## Si5C2Ge2Sn (R3m, no. 160)
LDA results
DOS near EF (about ±0.4 eV): 0.234 states/eV per atom
GH: 46.31 GPa
isotropic Young's modulus in the Voigt–Reuss–Hill (VRH) scheme: 119.2 GPa
elastic stiffness constant C11: 128.7 GPa
elastic stiffness constant C12: 55.83 GPa
elastic stiffness constant C13: 64.43 GPa

## InGaSe2 (P-3m1), sheet, 1 layer
r2SCAN+D3(BJ) results
remark: doubtful
electron affinity: 4.28 eV

## HfSe2, nanosheet
revPBE results
calculated band-gap energy: 0.88 eV

## CuPt-ordered GaP0.5As0.5(11-20) surface, 11.8 Å film
HSE06@PBE results
calculated band-gap energy: 1.64 eV
observed: bulk GaP0.5As0.5 (alloy, F-43m): band gap = 2.0 eV (300 K)